| compound | symmetry | functional | remark | average volume per atom [Å³/atom] | expt. |
|---|---|---|---|---|---|
| Zn2SiO4 | R-3 | PET-OMATPES (a learned potential that was trained on r2SCAN), at its own relaxed structure and not DFT's | - | 12.4 | volume 12.42 Å³/atom (diffraction) |
| Al | - | PBE | - | 16.5 | volume 16.60 Å³/atom (diffraction) |
| GdAl2 | Fd-3m | revPBE+D3 | - | 19.5 | - |
| UO | Fm-3m | MS2 | - | 13.9 | volume 14.89 Å³/atom (diffraction) |
| Ag8SiS6 | Pna21 | BEEF-vdW | it relaxed far from the starting structure | 21.2 | volume 19.59 Å³/atom (diffraction) |
| CeWO4Cl | Pc | r²SCAN | - | 15.8 | volume 15.78 Å³/atom (298 K, diffraction) |
| CuSO4·5H2O | P-1 | r2SCAN+rVV10 | - | 8.3 | volume 8.72 Å³/atom (diffraction) |
| SmScO3 | Pnma | vdW-DF3-opt2 | - | 12.6 | volume 12.70 Å³/atom (diffraction) |
| Ca10Ge16B6O51 | Pba2 | PBEsol | - | 11.3 | - |
| orthorhombic Ag2CrO4 | - | vdW-DF3-opt2 | - | 13.7 | volume 13.99 Å³/atom (diffraction) |
| TiCl4 | P2_1/c | PBE | - | 41.5 | volume 29.62 Å³/atom (150 K, diffraction) |
| β-LiAl | - | vdW-DF-cx | - | 16.1 | - |